Simulation summary

1. CsTlMgSnO4 (space group P21): a hybrid's calculation of manganese's light (HSE06 ΔSCF on r²SCAN+U's structure, scaled to measurement) photon energy of Mn(II) emission 2.19 eV
2. rhombohedral Ni$_{13}$O$_{14}$Ru (space group R$\bar{3}$, #148): r²SCAN+U magnetic moment 0.07 μ_B/atom
3. orthorhombic As$_2$Cs$_2$Ge (space group Ibam, #72): r²SCAN V/N 37.4 A^3/atom
4. VAsO3 (space group Pnma): r²SCAN+U ΔE$_f$ -1.84 eV/atom
5. trigonal Cl$_6$MgPb (space group P$\bar{3}$1c, #163): r²SCAN density 3.33 g/cm3, energy above the convex hull of competing phases 31 meV atom⁻¹, E$_{coh}$ per atom 2.87 eV/atom
6. hexagonal As$_2$Mo$_5$P$_4$ (space group P$\bar{6}$m2, #187): r²SCAN magnetic moment 0.00 μ_B/atom
7. tetragonal KMo$_6$O$_{12}$ (space group I4/m, #87): HSE calculated band gap 1.19 eV
8. MnHfO3 (space group Pba2): r²SCAN+U shear modulus G 64 GPa, E-modulus 171 GPa